Computed values

At the hybrid DFT (HSE06) level, tetragonal Cd2ZnTi (P4/mmm) (constrained to the TiZnIn2 lattice) shows a calculated VBM–CBM gap of 0.00 eV.
According to r²SCAN+D3(BJ)-ATM, C$_{7}$H$_{3}$ClN$_{2}$O$_{2}$ (P$\bar{1}$) (at 1.5 GPa) has a calculated direct band gap of 2.853 eV.
According to DFT (r2SCAN), Sn$_{2}$GeSe$_{6}$ (R$\bar{3}$) has an electron band mass of 0.33 mₑ.
At the HSE03 level, Ti$_{2}$Te (P6$_{3}$/mmc) shows a calculated VBM–CBM gap of 0.00 eV.
According to DFT (r2SCAN), Hg3Zn2CdS3Se3 (Cm) has a calculated direct band gap of 0.347 eV.
At the vdW-DF-cx level, Pb3Ti2O5F4 (I4/mmm) shows a calculated VBM–CBM gap of 1.67 eV.
According to BEEF-vdW, SrTa2O6 (C2/m) (+0.5% biaxial strain in the (100) plane) (remark: doubtful) has a direction-averaged hole mass m$_{h}$ (harmonic mean) of 1.438 mₑ.
According to HSE06+D3(BJ), C5H8NO3PS (P21/c) (at 3 GPa) has a volume per atom of 8.9 Å³ per atom. When C5H8NO3PS (P21/c) at ambient pressure is measured, the volume is 10.40 Å³/atom (200 K, diffraction).
According to AM05, MnCo$_{3}$Al$_{2}$ (P$\bar{3}$m1) (+1.5% uniaxial strain along [0001]) has a magnetization M of 0.68 μB per atom.
At the AM05 level, Hf$_{2}$InP (P6$_{3}$/mmc) (+1.5% biaxial strain in the (0001) plane) shows a density of states within about 0.2 eV of the Fermi energy of 0.309 states/eV per atom.
According to DD-RSH-CAM, KYbO$_{2}$ (R$\bar{3}$m) (remark: 4f levels left out) has a calculated direct band gap of 7.225 eV.
At the DFT (PBEsol) level, Sr$_{2}$BaAsPO$_{8}$ (R3m) shows a formation energy of -2.61 eV atom⁻¹.
According to DFT (r2SCAN), CoNi$_{2}$Ag$_{3}$In$_{6}$ (Pm) has a formation energy of 0.01 eV atom⁻¹.
According to hybrid DFT (HSE06), beta-germanium nitride (P6$_{3}$/m) (+1.2% shear strain between [1-100] and [11-20]) has a calculated direct band gap of 3.834 eV, a strain energy E$_{s}$ of 0.441 meV atom⁻¹ and a shear stress τ of 0.961 GPa.
At the MACE-MPA-0 (machine-learned potential) level, Zn4GaAlO7 (P63/mmc) shows an elastic stiffness constant C$_{44}$ of 48.33 GPa, a Poisson's ratio (Voigt–Reuss–Hill average) of 0.355, an aggregate compressional wave velocity V$_{P}$ of 6.456 km/s, a transverse sound velocity v$_{t}$ of the polycrystalline aggregate of 3.064 km/s and a Debye temperature from elastic constants of 455.9 K.
According to hybrid DFT (HSE06), K4CdCl6 (R-3c) (-1.5% biaxial strain in the (0001) plane) has a volume per atom of 29.0 Å³ per atom. Experiment gives unstrained K4CdCl6 (R-3c) a volume of 27.64 Å³/atom (diffraction).
According to DFT (LDA), SrSn$_{3}$Ti$_{4}$O$_{12}$ (Amm2) (at 16 GPa) has a calculated direct band gap of 0.699 eV.
According to hybrid DFT (HSE06), CaBiTe$_{2}$Br (C2/m) has a calculated direct band gap of 2.092 eV.
At the vdW-DF level, PdTeSe (P-3m1) (remark: doubtful: it includes the strain energy of another functional's geometry) shows a formation energy of -0.06 eV atom⁻¹.
At the DFT (PBEsol) level, Sn$_{4}$STe$_{3}$ (R3m) shows a mass per unit volume of 6.144 g/cc, a mean distance to the closest neighbouring atom of 2.882 Å, an a-axis lattice constant of 8.711 Å, a unit cell dimension c of 10.98 Å and a mean radius of the first coordination shell around the tin site of 2.968 Å.
According to GW (G0W0@r²SCAN), Mo$_{2}$VReTe$_{8}$ (Imm2) (-2% biaxial strain in the (010) plane) has a calculated VBM–CBM gap of 0.98 eV.
According to MACE-MPA-0 (machine-learned potential), tetragonal Al2Pd5U (I4/mmm) ((110) biaxial strain, ε = +2.25%) has a strain energy E$_{s}$ of 7.293 meV atom⁻¹ and an average in-plane stress (tensile positive) of 3.336 GPa.
At the DFT (PBEsol) level, L10 NiFe (P4/mmm) (+2.25% uniaxial strain along [110]) shows a magnetization M of 1.59 μB per atom. Experimentally, unstrained Fe0.5Ni0.5 (alloy, Fm-3m) has a saturation moment per atom of 1.69 μB (experimental value quoted from Swartzendruber et al.).
According to DFT (LDA), Zr$_{2}$STe$_{3}$ (P$\bar{3}$m1) has a density of states within about 0.4 eV of the Fermi energy of 0.312 states/eV per atom.